GLLB-SC gives GeSSe [I2_12_12_1, no. 24] a theoretical minimum direct band gap of 3.396 eV. M11 gives Cu2LaS4Y [P-3m1, no. 164] a theoretical minimum direct band gap of 8.295 eV. HSE06 predicts that Ga7P3As2Sb2 [R3m] has a theoretical minimum direct band gap of 0.259 eV. r2SCAN gives rock-salt burnt lime [Fm-3m, no. 225] (biaxially strained by -0.8% in the (111) plane) a theoretical minimum direct band gap of 4.547 eV. Experiment gives unstrained CaO (Fm-3m) a smallest direct gap of 7.08 eV (assigned to Γ though others put the least direct gap at X, at an unstated temperature).